Calculated properties

With r²SCAN, we obtain for Ca6YIr2 (C2/c) a formation energy of -0.4 eV per atom.

Experiment gives Y2O3 (Ia-3) a formation enthalpy of -1907 kJ/mol (298 K). Calculations on monoclinic Y2O3 (C2/m) with r²SCAN yield a formation energy of -3.8 eV per atom.

As measured, Ca2Si (Pnma) has a formation enthalpy of -168 kJ/mol (powder, 298 K, Knudsen effusion mass spectrometry and microbalance). With r²SCAN, we obtain for Ca2Si (Fm-3m) a formation energy of -0.5 eV per atom.

Calculations on monoclinic As3 Cs1 Fe1 Mo2 (P21/m) with r2SCAN+rVV10 yield a formation energy of -0.3 eV per atom.

In experiments on Ir2S3 (Pbcn), the formation enthalpy is -234 kJ/mol. With GGA-PBE, we obtain for Ir2S3 (Pbcn) (no spin) a formation energy of -0.4 eV per atom.

With HSE, we obtain for ZnBe4O5 (Pna21) a formation energy of -2.6 eV per atom.

As measured, Na2CO3 (C2/m) has a formation enthalpy of -1130.7 kJ/mol (298.15 K). Calculations on Na2CO3 (C2/m) (no spin) with r²SCAN yield a formation energy of -1.9 eV per atom.

Calculations on triclinic Cr4 F12 Rb3 (P1) with r2SCAN+U yield a formation energy of -2.9 eV per atom.

With r²SCAN, we obtain for monoclinic Cs1 O6 V1 W1 (P21/m) a formation energy of -2.4 eV per atom.

Calculations on hexagonal Bi1 Ca1 Cs1 (P-62m) with r2SCAN+rVV10 yield a formation energy of -0.7 eV per atom.

With r2SCAN+rVV10, we obtain for orthorhombic La1 N2 O1 Ta1 (I212121) a formation energy of -2.3 eV per atom.

With r²SCAN, we obtain for monoclinic C2 Ta1 Ti2 (C2/m) a formation energy of -0.9 eV per atom.

With r2SCAN+rVV10, we obtain for ikaite (CaCO3·6H2O) a formation energy of -1.4 eV per atom.

Calculations on trigonal Ba2 H6 Mg1 (P-3m1) with HSE yield a formation energy of -0.5 eV per atom.

With r²SCAN, we obtain for KCuMoS4 (I-4) a formation energy of -0.8 eV per atom.

Calculations on CoFeF6 (P-1) with r2SCAN+U yield a formation energy of -2.4 eV per atom.